Simulation summary

r2SCAN run on CsK₄GeO₃(NH)(NH₂) in P1 finished: D_calc = 3.16 g/cm3, formation energy with respect to competing phases = 48 meV atom⁻¹, atomization energy per atom = 3.39 eV atom⁻¹
r2SCAN with spin-orbit coupling, self-consistent run on Ta₂Fe₆C in I4/mmm finished: MAE per unit volume K in r2SCAN with self-consistent spin-orbit coupling = -8.06 MJ/m³, MAE per magnetic atom (r2SCAN, self-consistent) = -0.948 meV
r2SCAN run on Cr₂CoGa in P2₁/m finished: formation energy from the elements = -0.07 eV atom⁻¹
r2SCAN+rVV10 run on BiCu(CO₃)₂ in P2₁ finished: formation energy from the elements = -1.27 eV atom⁻¹
PBEsol run on W3Mo3Co4Be2C2 in F-43m finished: shear modulus μ = 160 GPa, Young's modulus of elasticity = 409 GPa
r2SCAN run on MoNi in P4/nmm finished: net magnetic moment μ = 0.00 μ_B/atom
r2SCAN+rVV10 run on Sn₂VO₄F in Pbca finished: calculated minimum direct band gap = 0.88 eV
r2SCAN+U run on Ni3SiO5 in P21/m finished: volume = 9.7 A^3/atom
r2SCAN+U run on Fe₂MoO₆ in P4̄2₁m finished: volume = 11.0 A^3/atom
r2SCAN run on K₂Ba₂SCl₄ in P4/nmm finished: formation energy from the elements = -2.46 eV atom⁻¹
r2SCAN+rVV10 run on NbFe₂ in I4/mmm finished: net magnetic moment μ = 1.24 μ_B/atom
r2SCAN+rVV10 run on GeS2 in I-42d finished: formation energy from the elements = -0.36 eV atom⁻¹; vs experiment: GeS2 (P21/c): formation enthalpy -125 kJ/mol (at 298 K, by fluorine bomb calorimetry)
PBEsol+DMFT at 600 K with a fixed double counting, paramagnetic run on YFeC in P4₂/mmc, double counting: fixed, bands: pbesol, kelvin: 600 finished: DMFT gap in the paramagnetic phase = 0.0 eV, m*/m_band (DMFT) = 3.80, Sommerfeld constant per formula unit calculated within DMFT = 31.3 mJ/(mol K²), largest screened local moment along one axis from paramagnetic DMFT = 1.49 μ_B, maximum instantaneous local moment along a single axis (DMFT) = 2.14 μ_B
HSE06 run on chair graphane (CH) finished: calculated VBM–CBM gap = 4.50 eV
r2SCAN run on barium tetrafluoroborate (Ba(BF₄)₂) in Fddd, (110) slab finished: surface energy per unit area = 0.22 J m⁻²
r2SCAN+rVV10 run on Te₂S in C2 finished: formation energy from the elements = 0.03 eV atom⁻¹
r2SCAN+U run on HoVO3 in Pnma finished: D_calc = 7.87 g/cm3, formation energy with respect to competing phases = -47 meV atom⁻¹
vdW-DF3-opt2 run on hexagonal GST-225 finished: net magnetic moment μ = 0.00 μ_B/atom
r2SCAN run on Sr₂NiGa₅Si in Ama2 finished: net magnetic moment μ = 0.00 μ_B/atom
r2SCAN run on RuRe₂O₆ in P4₂/mnm finished: net magnetic moment μ = 0.00 μ_B/atom
r2SCAN run on NaLi₂B₃C₃ in Pnma finished: net magnetic moment μ = 0.00 μ_B/atom
r2SCANh run on bismuth orthovanadate (BiVO₄) in Ama2 finished: volume = 17.8 A^3/atom; vs experiment: BiVO4 (Pbcn): volume 13.44 Å³/atom (diffraction)
r2SCANh run on Li₂SnS₃ in C2/c finished: net magnetic moment μ = 0.00 μ_B/atom
r2SCAN run on Li₄MoO₅ in P1̄ finished: shear modulus μ = 57 GPa, Young's modulus of elasticity = 141 GPa